DFT results

A 2D slab of monoclinic ordered Mg₀.₅Cd₀.₅Cl₂ [#12] (thickness of 2 layers) was studied in PBEsol+D3, where its electron affinity equals 3.70 eV.

Neutral Al_Si in hexagonal SrAlSi [#187] (calculated in a cell of 24 atoms) was studied in DFT (r2SCAN), where its electronic DOS in a window of about ±0.4 eV centered on the Fermi energy equals 0.353 states/eV per atom.

Within revPBE, a (111)-oriented film of CoSi₂ (~12 Å thick, outermost Si replaced by Ti) is found to have a work function of 2.86 eV.

monoclinic HfTiSi₂Ge₂ [#3] was studied in DFT-PBEsol, where its mean atomic volume equals 15.6 Å3/atom.

Within MEAM (force field), PdNi [P-6m2] is found to have an elastic tensor component C44 of 52.37 GPa, a Poisson's ratio (Voigt–Reuss–Hill average) of 0.340, a polycrystalline longitudinal elastic wave velocity vl of 5.141 km/s, a shear sound speed (polycrystalline) of 2.532 km/s and a θD^el of 358.0 K.

Within DFT (r2SCAN), a (112̄0) slab of trigonal LaY₂LuO₆ [#156] (3.7 Å thick layer) is found to have a calculated VBM–CBM gap of 3.28 eV.

Within PET-OMAD-S (machine-learned potential), hexagonal ScRuGe [#189] is found to have a ΔEf of -0.83 eV/atom.

The (110) surface of NbCo2Al [P4/mmm] (7.8 Å film) was studied in DFT-PBEsol, where its electronic DOS in a window of about ±0.2 eV centered on the Fermi energy equals 1.068 states/eV per atom.

The (11-20) surface of wurtzite AlN [P63mc] (7.8 Å film) was studied in vdW-DF-C09, where its ionization potential (IP) equals 5.77 eV. When AlN (P63mc) is measured, the ionisation energy is 9.5 eV (air-exposed epitaxial film, unchanged after sputter and anneal, synchrotron ARUPS).

Within PBE+D3(BJ), a (112̄0) slab of trigonal Al₃PAs₂ [#156] (10.0 Å thick layer) is found to have an ionization potential (IP) of 5.43 eV.

A (010) slab of orthorhombic Ca₃Au [#62] (9.7 Å thick layer) was studied in LDA (VWN) (remark: doubtful: it includes the strain energy of another functional's geometry), where its surface energy σ equals 0.58 J/m².

C40 TaSi₂ [#180] was studied in DFT-PBE, where its a equals 4.807 Å, its cell length c equals 6.595 Å, its D_calc equals 8.949 g/cm3, its ⟨dNN⟩ equals 2.583 Å and its minimum distance between any two atoms equals 2.566 Å. Experimentally, it has a = 4.781, c = 6.567 Å (single crystal, single-crystal X-ray diffraction) and a density of 9140 kg/m³ (C40).

monoclinic CaPbF₄ [#11] was studied in DFT-PBEsol, where its calculated widest DOS gap near the Fermi level EF equals 4.788 eV and its calculated energy gap between occupied and unoccupied states equals 4.788 eV.

A (110) slab of B2 RuTi [#221] (6.5 Å thick layer) was studied in DFT-PBE, where its ⟨dNN⟩ equals 2.618 Å, its film thickness t from the outermost nuclear positions equals 4.333 Å and its minimum distance between any two atoms equals 2.577 Å.

orthorhombic MnFeCo₂P₂ [#31] was studied in DFT-PBE, where its electronic DOS in a window of about ±0.4 eV centered on the Fermi energy equals 0.601 states/eV per atom, its electron spin polarization in an energy window around EF equals -40.47 % and its largest local spin magnetic moment μ_spin equals 2.502 μ_B.

Within DFT-PBEsol, a neutral O interstitial in ZrTiN2 [P-6m2] (36-atom cell) is found to have a maximum change in position of a host atom of 0.265 Å.